First-principles data

[r2SCAN+D3(BJ)+SOC] magnesium mercury zinc selenide Mg₂HgZn₂Se₅ (space group R3m, No. 160): calculated direct gap Eg,dir = 0.981 eV
[DSH] GeSnO₃ (space group R3̄c, No. 167): calculated direct gap Eg,dir = 4.002 eV
[HISS] gallium carbide Ga₄C₃ (space group R3̄m, No. 166), -1.6% biaxial strain in the (0001) plane: calculated direct gap Eg,dir = 2.993 eV, strain energy = 9.296 meV atom⁻¹, average of the two in-plane principal stresses (tension taken as positive) = -7.956 GPa
[DD-RSH-CAM] clinocervantite (SbO₂): calculated direct gap Eg,dir = 4.234 eV; vs measured: SbO2 (Pna21): band gap 3.26 eV (powder, UV-vis absorption at room temperature)
[HSE06 hybrid DFT] MgPb₄S₃Se₂ (space group I4mm, No. 107): calculated direct gap Eg,dir = 1.224 eV, hole effective mass mh* harmonically averaged over directions = 0.268 m_0
[PBE0] Be₂GeSiP₄ (space group I4̄, No. 82): calculated direct gap Eg,dir = 2.590 eV
[HSE06 hybrid DFT] Sn3MgO4 (space group Amm2), +3% shear strain between [010] and [100]: calculated direct gap Eg,dir = 2.943 eV
[PBE0] calcium zinc oxide Ca₂ZnO₃ (space group Cmc2₁, No. 36): calculated direct gap Eg,dir = 4.967 eV
[HSE12s] aluminum tin selenide Al₂SnSe (space group I4̄2d, No. 122), on the lattice of Al2SnTe: calculated direct gap Eg,dir = 0.877 eV
[B1WC] Pb4CdS5 (space group R-3m): calculated direct gap Eg,dir = 1.015 eV
[HSE06 hybrid DFT] gallium aluminum nitride GaAl₃N₄ (space group P4̄3m, No. 215), +1.5% biaxial strain in the (111) plane, other dimensions held: calculated direct gap Eg,dir = 4.512 eV; vs measured: Al0.75Ga0.25N (alloy, wurtzite, P63mc): band gap 5.25 eV (film, 300 K, deep-UV photoluminescence)
[PBEsol0] Pb2CdSe3 (space group P-3m1): calculated direct gap Eg,dir = 1.349 eV
[DD-PBE0] gold aluminum selenide AuAlSe₂ (space group I4̄2d, No. 122): calculated direct gap Eg,dir = 0.909 eV
[DFT (PBEsol)] TiGeN₂O (space group Cc, No. 9): calculated direct gap Eg,dir = 2.716 eV
[HSE06 hybrid DFT] CaZn3Te4 (space group P-4m2): calculated direct gap Eg,dir = 2.183 eV
[HSE06 hybrid DFT] Al₇P₆Sb (space group R3m, No. 160): calculated direct gap Eg,dir = 1.424 eV
[r2SCAN meta-GGA] copper indium aluminum sulfide Cu₂InAlS₄ (space group I4̄2m, No. 121): calculated direct gap Eg,dir = 0.888 eV
[HSE06 hybrid DFT] chalcostibite CuSbS₂: calculated direct gap Eg,dir = 1.609 eV; vs measured: smallest direct gap 1.6 eV (300 K, optical absorption)
[r2SCANh] AlGa₂SbAs₂ (space group Cm, No. 8): calculated direct gap Eg,dir = 1.469 eV
[M05-2X] CdP2 (space group Pna21), +1.2% biaxial strain in the (001) plane: calculated direct gap Eg,dir = 4.346 eV; vs measured: unstrained CdP2 (P43212): band gap 2.02 eV (single crystal, 293 K)
[HSE06 hybrid DFT] Zn₃PbS₃Te (space group P3m1, No. 156): calculated direct gap Eg,dir = 1.506 eV, hole effective mass mh* harmonically averaged over directions = 0.352 m_0
[DFT (PBEsol)] Sn₂Ge₃S₂Te₃ (space group Cm, No. 8): calculated direct gap Eg,dir = 0.296 eV
[r2SCAN meta-GGA] InBa₂O₃F (space group P4/nmm, No. 129), +2% biaxial strain in the (001) plane: calculated direct gap Eg,dir = 3.312 eV
[r2SCAN+D3(BJ)] Mg2GeO4 (space group Fddd): calculated direct gap Eg,dir = 4.028 eV; vs measured: Mg2GeO4 (spinel, Fd-3m): optical gap 5.1 eV (film, spectroscopic ellipsometry)
[r2SCANh] barium zirconium lead oxide Ba₄Zr₃PbO₁₂ (space group Im3̄m, No. 229), -0.8% uniaxial strain along [111]: calculated direct gap Eg,dir = 3.869 eV, strain energy = 0.669 meV atom⁻¹, applied uniaxial stress (σ > 0 for tension) = -1.798 GPa
[HSEsol] cesium potassium zirconium fluoride CsKZrF₆ (space group P312, No. 149), -4.5% biaxial strain in the (10-10) plane: calculated direct gap Eg,dir = 8.912 eV
[DFT (PBEsol)] barium silver gold oxide Ba₂AgAuO₄ (space group C2/m, No. 12), +3.38% shear strain between [100] and [001]: calculated direct gap Eg,dir = 1.021 eV
[HSE06 hybrid DFT] cesium sodium mercury oxide CsNaHgO₂ (space group I4mm, No. 107): calculated direct gap Eg,dir = 3.189 eV
[HSE06 hybrid DFT] NaRb2TlF6 (space group R-3): calculated direct gap Eg,dir = 5.676 eV
[r2SCAN+D3(BJ)] magnesium mercury zinc telluride MgHgZnTe₃ (space group Cm, No. 8): calculated direct gap Eg,dir = 1.320 eV
[optB88-vdW] lithium silver gallium oxide LiAg₂Ga₃O₆ (space group C2/m, No. 12): calculated direct gap Eg,dir = 1.381 eV
[evGW0@r2SCAN] tetragonal TiPbO₃ (space group P4mm, No. 99), +2% biaxial strain in the (110) plane: calculated direct gap Eg,dir = 4.400 eV